Simulation summary

According to HSE06 hybrid DFT, SbScO3 (R3m) has a conduction-band effective mass of 0.58 m0.
At the HSE06 hybrid DFT level, Zn₃Al (C2/m) shows a wavenumber of the lowest-lying optical phonon at the Brillouin zone centre (negative if imaginary) of 76.76 cm-1.
At the PET-MAD-S 1.6 (machine-learned potential) level, AlBNP (Pmm2) (+1.2% uniaxial strain along [001]) (remark: doubtful: it relaxed to a cell whose proportions differ from the given one's by over 8%) shows an atomic volume of 11.3 A^3/atom.
According to GGA-PBEsol, scheelite-type BaWO₄ (at 6 GPa) has an atomic volume of 15.2 A^3/atom.
At the r2SCAN meta-GGA level, MgCu₂Ga₂S₅ (Cm) shows a formation enthalpy of -0.89 eV per atom.
According to r2SCAN meta-GGA, LaYAuPd (F4̄3m) has an atomic volume of 24.1 A^3/atom.
According to GGA-PBEsol, Cs₂CaS₂ (Ibam) (on the lattice of Cs2CaSe2) has a wavenumber of the lowest-lying optical phonon at the Brillouin zone centre (negative if imaginary) of 13.94 cm-1, a mean electronic dielectric constant ε∞ of 3.496 and a mean long-wavelength refractive index of 1.870.
At the GGA-PBEsol level, Lu₂S₂Se (Immm) shows a B0 of 56 GPa.
At the rev-vdW-DF2 level, skippenite (Bi₂Se₂Te) (R3̄m) (at 1.5 GPa) shows an atomic volume of 29.7 A^3/atom. As measured, Bi2Se2Te (R-3m) at ambient pressure has a volume of 29.43 Å³/atom (diffraction).
At the GGA-PBEsol level, AgCu5 (P4/mmm) (at 20 GPa) shows a wavenumber of the lowest-lying optical phonon at the Brillouin zone centre (negative if imaginary) of 102.5 cm-1.
At the GGA-PBEsol level, HfTiRuPtSb₂ (Cc) (+1.6% uniaxial strain along [010]) shows a computed direct band gap of 0.894 eV.
At the DFT-LDA level, wurtzite MgTe shows an atomic volume of 32.5 A^3/atom. As measured, it has a volume of 33.00 Å³/atom (diffraction).
According to TASK, CsBaSb (P4/nmm) has a conduction-band effective mass of 1.02 m0.
According to r2SCAN+rVV10, CaTl₂SiSe₄ (I4̄2m) has a computed band-gap energy of 1.16 eV.
At the vdW-DF-C09 level, Al₃PSb₂ (I4̄m2) (+1% biaxial strain in the (110) plane) shows an atomic volume of 26.7 A^3/atom.
At the GGA-PBEsol level, SrPt₂Cu₃ (P6/mmm) shows a density of states within about 0.2 eV of the Fermi energy of 0.396 states/eV per atom, an isotropic shear modulus μ (Hill approximation) of 54.11 GPa, a Young's modulus (Voigt–Reuss–Hill average) of 142.4 GPa, a stiffness matrix element C11 of 174.1 GPa, a stiffness matrix element C12 of 86.48 GPa and a stiffness matrix element C13 of 99.41 GPa.